{"formula": "(101)-oriented tetragonal PbAgSeF surface", "sg": "P4/nmm, tetragonal", "case": "11.2 Å thick film", "xc": "HISS", "CBM depth below vacuum [eV]": 3.71}
{"formula": "(110)-oriented tetragonal GaCuY2 surface", "sg": "P4/mmm, tetragonal", "case": "9.7 Å thick film", "xc": "mBEEF", "workfunction [eV]": 3.53}
{"formula": "zircon-type LuVO4", "sg": "I41/amd", "case": "P substituting for O, 12.5% P", "xc": "mBEEF", "total magnetic moment per cell [μ_B]": 1, "maximum local spin moment [μ_B]": 0.357}
{"formula": "rhombohedral Ti2PS2", "sg": "R-3m, rhombohedral", "case": "two-dimensional structure, 3-layer stack", "xc": "WC", "average DOS within approximately ±0.2 eV of the Fermi level [states/eV per atom]": 0.479}
{"formula": "monoclinic Os2Mn8SiGe", "sg": "C2/m, monoclinic", "xc": "hybrid DFT (HSE06)", "average DOS within approximately ±0.4 eV of the Fermi level [states/eV per atom]": 0.494, "spin polarisation near the Fermi level [%]": -24.45, "maximum local spin moment [μ_B]": 3.810}
{"formula": "Heusler FeCo2Si", "xc": "r²SCAN-L", "average DOS within approximately ±0.4 eV of the Fermi level [states/eV per atom]": 0.831, "spin polarisation near the Fermi level [%]": -61.87, "maximum local spin moment [μ_B]": 2.906, "measured": "ordered moment 2.6 μB (L2_1 full Heusler, for Fe, 300 K, XMCD at L2)"}
{"formula": "CdI2-type HfS2", "case": "iron incorporated on the hafnium sublattice, sublattice concentration 1/9", "xc": "DFT (LDA)", "total magnetic moment per cell [μ_B]": 2.001, "maximum local spin moment [μ_B]": 1.832}
{"formula": "hexagonal YLaO3", "sg": "P-6m2, hexagonal", "case": "neutral lanthanum vacancy defect, 45-atom supercell", "xc": "DFT (r2SCAN)", "total magnetic moment per cell [μ_B]": 3, "maximum local spin moment [μ_B]": 0.152}